Calculated properties

We ran DFT (LDA) on BaSrGa2F10 (space group C2) and found that its calculated Eg^dir is 5.517 eV.

We ran RS-DDH on FeC6Ge2N6 (space group P-3, trigonal) (on the lattice of FeC6Sn2N6) and found that its calculated Eg^dir is 6.113 eV.

We ran r²SCAN+D3(BJ) on ordered In0.8Al0.2P (space group I-4m2, tetragonal) and found that its calculated Eg^dir is 1.452 eV. Experimentally, In0.8Al0.2P (P63mc) has a band gap of 1.8 eV (nanostructure, 300 K, broad cathodoluminescence peak assigned to the shell).

When t-ZrO2 (+0.75% shear strain between [100] and [001]) is calculated with DFT (r2SCAN), the calculated Eg^dir is 4.681 eV. Experimentally, ZrO2 (tetragonal, P42/nmc) has a smallest direct gap of 5.87 eV (film, nanostructure, 5 nm layers in Al2O3 nanolaminate, Al2O3 absorption subtracted, optical transmission and reflection).

When SiO2 (space group P1, triclinic) is calculated with DFT (LDA), the calculated Eg^dir is 5.695 eV. Experiment gives SiO2 (P42/mnm) an optical gap of 8.75 eV (single crystal, 290 K, optical absorption threshold).

We ran hybrid DFT (HSE06) on Cd2MgSSe2 (space group Cmc2_1, orthorhombic) and found that its calculated Eg^dir is 2.510 eV.

When AlSeCl (space group Pmmn) (at 2 GPa) is calculated with GLLB-SC, the calculated Eg^dir is 2.661 eV.

When ordered Ba0.5Sr0.5Se0.75Te0.25 (space group Pmmm, orthorhombic) is calculated with hybrid DFT (HSE06), the calculated Eg^dir is 2.621 eV.